Calculated properties

Mg5CuNi2O8 (P4/mmm) by DFT (r2SCAN) (remark: doubtful) -> formation energy -2.22 eV per atom
Sn2PbCdS4 (Cmmm) by DFT (r2SCAN) -> formation energy -0.53 eV per atom
Cu2GeSe3 (copper germanium selenide) (Cc) by vdW-DF2 -> formation energy -0.27 eV per atom [observed: formation enthalpy -173.9 kJ/mol (powder, 298 K, EMF with a solid Cu+ electrolyte)]
In5Ga2As2Sb5 (R3m) by DFT (PBEsol) -> formation energy -0.10 eV per atom